Calculated properties

DFT (PBE) run on tetragonal SrHfO3, (100) surface plane, 8.7 Å slab finished: EA = 2.32 eV
WC run on zinc blende ZnTe, (110) surface plane, 10.9 Å slab finished: EA = 3.61 eV; vs experiment: ZnTe (cubic, F-43m): electron affinity 3.5 eV
PBE+D3(BJ) run on ordered Al0.75Ga0.25P (Cm), (010) surface plane, 5.8 Å slab finished: EA = 4.41 eV
DFT (PBEsol) run on BN (P-6m2), sheet, 3 layers thick finished: EA = 1.52 eV; vs experiment: BN (cubic, F-43m): electron affinity -0.3 eV
HSE06@PBE run on wurtzite GaN (P6_3mc), (10-10) surface plane, 8.3 Å slab finished: EA = 3.67 eV; vs experiment: electron affinity 4.06 eV ((10-10) face, scanning tunnelling spectroscopy in vacuum)
DFT (PBE) run on ZnSiN2 (R-3m), (11-20) surface, 8.5 Å film finished: EA = 3.94 eV
DFT (PBEsol) run on thorite (ThSiO4), (110) surface plane, 10.1 Å slab finished: EA = 2.82 eV
DFT-LDA run on MoSeTe (P-3m1), sheet, 3 layers thick (remark: doubtful) finished: EA = 3.96 eV